Calculated properties

half-Heusler LuNiSb in F-43m by MS2 → calculated lowest direct bandgap 1.304 eV
O1-NiO2 in P-3m1, -1.5% uniaxial strain along [0001] by LDA → calculated lowest direct bandgap 1.108 eV
Sr2Bi2O2Se3 in C2/m by AM05 → calculated lowest direct bandgap 1.310 eV
Ca2LaNbO6 in C2/m by evGW@r2SCAN → calculated lowest direct bandgap 5.596 eV
HfSSe in P63mc, +1.5% strain along [1-100], no Poisson relaxation by HSE06 → calculated lowest direct bandgap 2.348 eV
KO3Br in P21/m by PBEsol → calculated lowest direct bandgap 4.246 eV
K2PbCd2Te4 in C2/m, +2% uniaxial strain along [100], other dimensions held by HSE06 → calculated lowest direct bandgap 1.873 eV, strain energy Es 1.511 meV per atom, uniaxial stress σ (positive in tension) 0.748 GPa
NaLiZnTe2 in P3m1, (0001) plane strained biaxially by -1.5% by HSE06 → calculated lowest direct bandgap 1.857 eV, orientationally averaged effective hole mass (harmonic average) 0.445 m₀, strain energy Es 3.048 meV per atom, mean biaxial stress (tension positive) -1.113 GPa
Li2MgSiS4 in I-4, (001) plane strained biaxially by +2% by PBEsol → calculated lowest direct bandgap 3.430 eV
C2F4 in P21/c, pressure: 2 GPa by SG4 → calculated lowest direct bandgap 5.164 eV
C10H6O6 in C2/c, pressure: 1 GPa by r2SCAN+D4 → calculated lowest direct bandgap 2.465 eV
SrSbS4 in P-1 by WC → calculated lowest direct bandgap 0.628 eV
C13H6F3I2N in P212121, pressure: 4 GPa by B1WC → calculated lowest direct bandgap 2.789 eV
AlO in Imm2 by HSE06 → calculated lowest direct bandgap 3.378 eV, arithmetic mean of the Voigt and Reuss shear moduli 48.10 GPa, VRH Young's modulus 126.5 GPa, polycrystalline Poisson's ratio ν (Hill average) 0.315, vL (polycrystal) 8.524 km/s, speed of sound (shear waves, polycrystal) 4.431 km/s
C28H32CdO9 in C2 by GW (G0W0@r2SCAN) → calculated lowest direct bandgap 5.136 eV
N2O in Pnma, under +1.12% shear between [001] and [100] by DD-r2SCANH → calculated lowest direct bandgap 11.01 eV
ordered Ga0.5Al0.5As in P-4m2, under +1.8% shear between [100] and [001] by HSE03 → calculated lowest direct bandgap 1.753 eV
HCl in Pnma, pressure: 1.5 GPa by TASK → calculated lowest direct bandgap 7.109 eV
Cd3Zn5S6Se2 in P3m1 by EV93 → calculated lowest direct bandgap 1.528 eV
AlGaO3 in C2/c by DD-r2SCANH → calculated lowest direct bandgap 6.518 eV [measured: AlGaO3 (alloy, R-3c): band gap 6.45 eV (film, XPS energy-loss onset)]
Hf2SnSSe5 in P3m1, +2% biaxial strain in the (0001) plane by HSE06+D3 → calculated lowest direct bandgap 1.903 eV, orientationally averaged effective hole mass (harmonic average) 0.306 m₀, strain energy Es 9.087 meV per atom, mean biaxial stress (tension positive) 2.672 GPa
C6H9N3Te2 in P21 by HSE06+D3 → calculated lowest direct bandgap 2.231 eV
Sr2Ca2Sb2S in I4/mmm by BEEF-vdW → calculated lowest direct bandgap 1.223 eV
PbHgZnSe3 in P3m1 by B3LYP → calculated lowest direct bandgap 1.797 eV
Na2LaBiSe4 in P2/m by r2SCAN0 → calculated lowest direct bandgap 3.353 eV
KBi2NbS6 in C2/m by HSE06 → calculated lowest direct bandgap 1.342 eV
wurtzite BP in P63mc by PBEsol → calculated lowest direct bandgap 2.684 eV [measured: BP (F-43m): smallest direct gap 4.25 eV (film, photo- and electroreflectance)]
In2Al5As4P3 in R3m by PBEsol → calculated lowest direct bandgap 0.957 eV
PtS in P42/m, (100) plane strained biaxially by -2% by GFN1-xTB (tight binding) → calculated lowest direct bandgap 0.564 eV [measured: unstrained PtS (P42/mmc): optical gap 1.4 eV (at an unstated temperature, by diffuse reflectance)]
Ge2H6Zn in P21/c by revM06 → calculated lowest direct bandgap 5.254 eV
YTaN2O in Fmmm, keeping the LaTaN2O lattice by HSE06 → calculated lowest direct bandgap 2.009 eV, orientationally averaged effective hole mass (harmonic average) 0.402 m₀ [measured: unstrained YTaN2O (alloy, Pnma): band gap 2.1 eV (diffuse reflectance)]
Sr2TaNO3 in Immm, (001) plane strained biaxially by +1.5% by RS-DDH → calculated lowest direct bandgap 1.857 eV